Nb7MoN8 (space group P2/m) by PBE -> density of states within about 0.4 eV of the Fermi level 0.492 states/eV per atom
CaCu3Cr4O12 (space group Im-3) by PBE+U -> magnetic moment 0.25 μB per atom
HfSi (space group F-43m) by PET-OMat-S (machine-learned potential) -> energy relative to the Pnma structure 1315 meV/atom
cubic PbCsBr3 (space group Pm-3m), (111) in-plane biaxial strain of +1.5% by HSE06@PBE -> calculated band gap 1.92 eV
ReMoSe3Te (space group P3m1), at 1.5 gigapascals by r²SCAN -> density of states within about 0.2 eV of the Fermi level 0.351 states/eV per atom, spin polarisation near the Fermi level 77.94 %, largest spin moment on one atom 0.964 μB
WGeSi (space group I4mm) by PBE -> density of states within about 0.2 eV of the Fermi level 0.174 states/eV per atom, mean Fermi velocity 4.790 10⁵ m/s
hexagonal La2O3 (space group P-3m1) by GW (G₀W₀@PBE) -> calculated band gap 5.37 eV; vs experimental value: band gap 5.5 eV (optical edge)
orthorhombic SiSe2 (space group Ibam), +3% biaxial strain in (100), no Poisson relaxation by HSE06@PBE -> calculated band gap 2.73 eV; vs experimental value: unstrained SiSe2 (phase not stated): band gap 2.4 eV
MgZnO2 (space group R-3m) by HSE06@PBE -> calculated band gap 4.48 eV; vs experimental value: Mg0.5Zn0.5O (alloy): band gap 4.5 eV (film, metastable solid solution)
Ga2B4N5As (space group P3m1), at 1 GPa by PBE+D3 -> density of states within about 0.4 eV of the Fermi level 0.187 states/eV per atom
ordered VNiSn0.25Si0.75 (space group P-43m) by PBE -> density 6.108 g/cm³, mean distance to the nearest neighbour 2.375 Å, lattice constant a 5.587 Å, mean distance from the Ni site to its 8 nearest neighbours 2.422 Å
MoNbTa2C4 (space group C2/m), (100) in-plane biaxial strain of +1.5% by MACE-MPA-0 (machine-learned potential) -> volume 11.3 Å³ per atom
ScB7N8 (space group Pmm2) by LDA -> density of states within about 0.4 eV of the Fermi level 0.094 states/eV per atom
K2Rb2PCl (space group R-3m) by PET-OMat-S (machine-learned potential) -> formation energy -0.75 eV per atom
Al2NiCo (space group Cmcm), (001) in-plane biaxial strain of -1% by EAM (force field) -> volume 13.0 Å³ per atom
ordered AlP0.25As0.5Sb0.25 (space group P3m1) by GFN1-xTB (tight binding) -> volume 22.4 Å³ per atom
rocksalt SnTe (space group Fm-3m) by LDA -> bulk modulus 49 GPa; vs experimental value: bulk modulus 37.8 GPa (isotropic average of measured elastic constants)
WTaCN (space group Pmm2), (001) in-plane biaxial strain of -1% by PBEsol -> lattice constant a 2.819 Å, lattice constant b 2.891 Å, lattice constant c 5.082 Å, density 15.66 g/cm³, mean distance to the nearest neighbour 2.189 Å, shortest distance from Ta to its first shell of neighbours 2.194 Å
Ni (space group Fd-3m) by PBE (remark: doubtful) -> magnetic moment 0.58 μB per atom; vs experimental value: Ni (fcc, Fm-3m): saturation moment per atom 0.604 μB (0 K)
HfTiCoSi2 (space group I-4m2) by PW91 -> density of states within about 0.2 eV of the Fermi level 0.803 states/eV per atom, spin polarisation near the Fermi level 37.03 %, largest spin moment on one atom 0.756 μB
Hf5Al2C3 (space group R-3m) by PET-OMAD-S (machine-learned potential) -> bulk modulus 139 GPa
Al3PAs2 (space group I-4m2), +0.75% uniaxial strain parallel to [100] by LDA -> calculated smallest direct gap 1.654 eV
ordered Sn0.125Ge0.625Si0.25 (space group R3m), +1.5% biaxial strain in (0001), no Poisson relaxation by PET-OMAD-S (machine-learned potential) -> energy relative to the unstrained cell 4.865 meV/atom, mean in-plane stress, positive in tension 2.159 GPa
ordered Si0.5Ge0.25Sn0.25 (space group P-4m2), (001) in-plane biaxial strain of +2.4% by LDA (remark: without LO-TO splitting) -> highest zone-center phonon 363 cm⁻¹
Al2BiLaO6 (space group Imm2) by LDA -> volume 10.5 Å³ per atom
hexagonal LaCl3 (space group P63/m) by PBEsol (remark: without LO-TO splitting) -> highest zone-center phonon 252 cm⁻¹; vs experimental value: highest zone-centre phonon 217 cm⁻¹ (Raman scattering)
TiHf2S3Se3, 2D sheet, biaxial in-plane strain ε = +1% by HSE06 (remark: doubtful) -> electron affinity 4.97 eV
ordered Zn3Mo0.5W0.5N4 (space group Pm), (010) in-plane biaxial strain of +1.5% by MACE-MPA-0 (machine-learned potential) -> volume 12.8 Å³ per atom
SnSi7 (space group Pm) by B3PW91 -> calculated smallest direct gap 1.119 eV
matlockite-type BaFI (space group P4/nmm) by PET-OMat-S+D3(BJ) (machine-learned potential) -> volume 28.9 Å³ per atom; vs experimental value: volume 28.74 Å³/atom (diffraction)
ordered CuIn0.75Ga0.25O2 (space group P2/m), +2% uniaxial strain parallel to [100] by PBEsol -> electron effective mass 0.48 electron masses
L12 LaPb3 (space group Pm-3m), +1% biaxial strain in the (001) plane by PET-OMAD-S (machine-learned potential) -> energy relative to the unstrained cell 0.238 meV/atom, mean in-plane stress, positive in tension 0.131 GPa